{"formula": "orthorhombic LaAuInGa₂", "sg": "No. 44", "xc": "HSE06 hybrid DFT", "density of states within about 0.4 eV of the Fermi level [states/eV per atom]": 0.235}
{"formula": "monoclinic Co₂SiGe", "sg": "No. 12", "case": "2/2 superlattice", "xc": "DFT (PBEsol)", "density of states within about 0.4 eV of the Fermi level [states/eV per atom]": 0.653}
{"formula": "hexagonal Ti₂Sn", "sg": "No. 194", "observed": "volume 17.81 Å³/atom (diffraction)", "xc": "r2SCAN meta-GGA", "volume [Å³ per atom]": 18}
{"formula": "trigonal Ir₃PtNi₂", "sg": "No. 156", "xc": "PET-OMat-S (machine-learned potential)", "volume [Å³ per atom]": 14}
{"formula": "orthorhombic TaMoCoRh", "sg": "No. 47", "xc": "DFT (PBEsol)", "transverse speed of sound in a polycrystal [km/s]": 2.801, "elastic Debye temperature [K]": 388.3}
{"formula": "Cu2CrSbTe4", "sg": "R-3m", "case": "2 + 2 superlattice", "xc": "r2SCAN meta-GGA", "largest spin moment on one atom [μB]": 3.400}
{"formula": "ZnSnTe2", "sg": "R-3m", "case": "1 + 1 superlattice", "xc": "r2SCAN meta-GGA", "density of states within about 0.4 eV of the Fermi level [states/eV per atom]": 0.273}
{"formula": "monoclinic TiGeO₄", "sg": "No. 4", "case": "4/4 superlattice", "xc": "HSE06 hybrid DFT", "mean electron effective mass [electron masses]": 1.42}
{"formula": "tetragonal MnCu₂Ag₂ZnAl₂", "sg": "No. 123", "case": "2/2 superlattice", "xc": "DFT (PBEsol)", "density of states within about 0.4 eV of the Fermi level [states/eV per atom]": 0.376, "spin polarisation near the Fermi level [%]": -23.46, "largest spin moment on one atom [μB]": 3.371}
{"formula": "orthorhombic MnCo₂", "sg": "No. 69", "xc": "DFT (PBEsol)", "remark": "doubtful", "density of states within about 0.4 eV of the Fermi level [states/eV per atom]": 1.634}
{"formula": "orthorhombic Ge₂AsP", "sg": "No. 38", "case": "3/3 superlattice", "xc": "DFT-LDA", "volume [Å³ per atom]": 19}
{"formula": "tetragonal Al₂Te₃", "sg": "No. 109", "xc": "HSE06 hybrid DFT", "onset of strong absorption (10 per μm) [eV]": 3.595, "reflectance at 589 nm [%]": 19.89, "refractive index at 589 nm": 2.610, "extinction coefficient at 589 nm": 0.000, "refractive index at 193 nm": 1.946, "extinction coefficient at 193 nm": 2.305}